When Fr5AuBr4 (#139) is calculated with HISS, the computed band gap is 3.00 eV. We ran PBEsol+SOC on VCl3 (P-31m) and found that its computed band gap is 0.00 eV. Experimentally, VCl3 (R-3) has a band gap of 2.08 eV (film, 1 layer, 4.3 K, scanning tunnelling spectroscopy). We ran HSE06 hybrid DFT on CaSr3Pd (#42) and found that its computed band gap is 0.00 eV. We ran r2SCAN meta-GGA on the (001) face of Fe2Co3Pt4 (#12) (t_film = 7.5 Å) and found that its computed band gap is 0.00 eV. We ran r²SCAN+SOC on the (100) face of ThRh2B2C (#139) (t_film = 7.7 Å) and found that its computed band gap is 0.00 eV. We ran RS-DDH on NaLa2TlS4 (P2/m) and found that its computed band gap is 2.40 eV. When BaCu2InSe4 (I-42m) is calculated with N12, the computed band gap is 0.00 eV. We ran mBJ on Tl4CdHgSi2Te8 (#111) and found that its computed band gap is 1.02 eV. When Ca2CuF8 (#12) is calculated with HSE12, the computed band gap is 1.55 eV. We ran DFT (PBEsol) on the (001) surface of Rb2MoO2S2 (C2/c) (4.2 Å film) and found that its computed band gap is 2.64 eV. When HfTaGe (I4/mmm) is calculated with HSE06 hybrid DFT, the computed band gap is 0.00 eV. We ran HSE06 hybrid DFT on Sc3PdPt2Sn3 (#189) and found that its computed band gap is 0.00 eV. When the (001) face of clinopyroxene SrCoGe2O6 (t_film = 5.3 Å) is calculated with HSE06 hybrid DFT, the computed band gap is 3.85 eV. When the (100) face of MgCdSSe (#31) (t_film = 10.4 Å) is calculated with sX-LDA, the computed band gap is 2.70 eV. We ran HISS on the (100) face of VW8 (#139) (t_film = 9.4 Å) and found that its computed band gap is 0.00 eV. We ran HSE06+D3 on a 2D sheet of Hf2ZrTiSe8 (#10) (1L) and found that its computed band gap is 0.87 eV. When Ti4Mo3 (#12) is calculated with HSEsol, the computed band gap is 0.00 eV. We ran r2SCAN meta-GGA on Mg2Al2Se5 (#164) and found that its computed band gap is 1.89 eV. We ran HSE06 hybrid DFT on the (110) face of Ti2MoCu (#225) (t_film = 8.7 Å) and found that its computed band gap is 0.00 eV. When the (11-20) face of PdNiIn2Bi (#156) (t_film = 8.9 Å) is calculated with HSE03, the computed band gap is 0.00 eV. We ran HSE06 hybrid DFT on the (11-20) surface of YPdAs (P63mc) (6.4 Å film) and found that its computed band gap is 0.52 eV. We ran HSE06 hybrid DFT on Sc2GeTe (P63/mmc) and found that its computed band gap is 0.00 eV. When a sheet of In2S2Se (R-3m) (2 layers) is calculated with HSEsol (remark: doubtful: the cells may differ in a second way, such as a distortion that only some of them made, so their differences needn't come from the stated change), the computed band gap is 1.62 eV. When a (100) film of SrAg2GaSi (about 9 Å thick (on the ordered crystal's own axes), with Au for the outermost Ag) is calculated with HSE06 hybrid DFT, the computed band gap is 0.00 eV. We ran r²SCAN+SOC on the (10-10) face of TiRuP (#189) (t_film = 16.1 Å) and found that its computed band gap is 0.00 eV. When bulk TiRuP (C22 (Fe2P type), P-62m) is measured, the band gap is 0 eV (a metal, no gap). We ran HSE06 hybrid DFT on ordered Mg0.2Zn0.8Rh (#123) and found that its computed band gap is 0.00 eV. When TiSnO4 (#109) is calculated with r²SCAN0, the computed band gap is 4.59 eV. When the (311) face of IrSn2 (#225) (t_film = 3.8 Å) is calculated with WC, the computed band gap is 0.00 eV. As measured, bulk IrSn2 (Fm-3m) has a band gap of 0 eV (a metal, no gap). We ran HISS on the (001) face of ZrPtSi2 (#63) (t_film = 5.9 Å) and found that its computed band gap is 0.00 eV. When the (001) face of WCr (#74) (t_film = 8.5 Å) is calculated with BLYP, the computed band gap is 0.00 eV. We ran HSE06 hybrid DFT on the (101) face of HfTa5Mo4 (#123) (t_film = 9.5 Å) and found that its computed band gap is 0.00 eV. We ran GW (G0W0 from r²SCAN) on Rb2InBiI6 (#225) and found that its computed band gap is 1.10 eV.